Computed values

## Ga₂Al₂BiAs₃ (Fmm2, #42)
PET-OMat-S (machine-learned potential) results
atomic volume: 26 A^3/atom

## SnSSe (P2₁/m, #11)
PBE+D3(BJ) results
theoretical E_gap: 0.6 eV
experimental value: SnSSe (alloy, P-3m1): band gap 1.59 eV (nanostructure, diffuse reflectance)

## NaLiNb2O6 (R3), neutral Li-on-Nb antisite (site 2 of 2), 40-atom cell, from the pure elements
PET-OMat-S (machine-learned potential) results
E_f: 11.0 eV

## Al2PbGeI2, In substituting for Ge in a sheet, 1 in 4
MACE-MPA-0 (machine-learned potential) results
substitutional energy: 0.0 eV

## SiGeN2O (P21), (100) surface, 14.5 Å film
SevenNet-0+D3(BJ) (machine-learned potential) results
specific surface energy: 1.8 J/m^2

## Ca₃La₃Pb₂ (R3̄m, #166), neutral missing Pb atom (site 2 of 2), relative to the pure elements, supercell of 32 atoms
DFT-PBEsol results
E_f: 3.3 eV

## MnFe₂NiB₂ (Fmm2, #42)
optB88-vdW results
DOS within ~0.4 eV of EF: 0.712 states/eV per atom
spin polarisation in the vicinity of the Fermi level: 6.35 %
largest single-site spin moment (m_max): 2.096 Bohr magnetons

## Ni₃Zn₂O₈ (P6₃mc, #186), neutral Ni-on-Zn antisite defect (6-fold site), 26 atoms per supercell
DFT-PBE results
theoretical E_LUMO − E_HOMO: 0.000 eV

## In3GaSe3S (Pm), sheet, 1 layer
DFT (LDA) results
theoretical lowest direct band-gap energy E_dir: 1.688 eV

## Nb₄AlC₃ MAX phase, Zn atom occupying an Al lattice site, doped with 16.7% zinc
DFT-PBE results
lattice parameter a: 3.141 Å
lattice parameter c: 24.27 Å
average bond length at the dopant site (12 nearest neighbors): 3.019 Å
volumetric strain based on volume per atom: -0.077 %

## MgZnIn₄S₈ (F4̄3m, #216)
SevenNet-0 (machine-learned potential) results
polycrystalline shear modulus in the Voigt-Reuss-Hill approximation: 19.09 GPa
Young's modulus E in the Hill approximation: 51.97 GPa
highest zone-center phonon frequency of the computed cell: 314.2 cm⁻¹
E_mix (ref. MgIn₂S₄ and ZnIn₂S₄, both Fd3̄m): 0.327 meV per atom
Poisson's ratio (Hill): 0.361
aggregate compressional wave velocity VP: 4.556 km/s

## (010) ZrCS surface (C2/m, #12), 7.2 Å thick film
DFT-PBE results
DOS within ~0.4 eV of EF: 0.485 states/eV per atom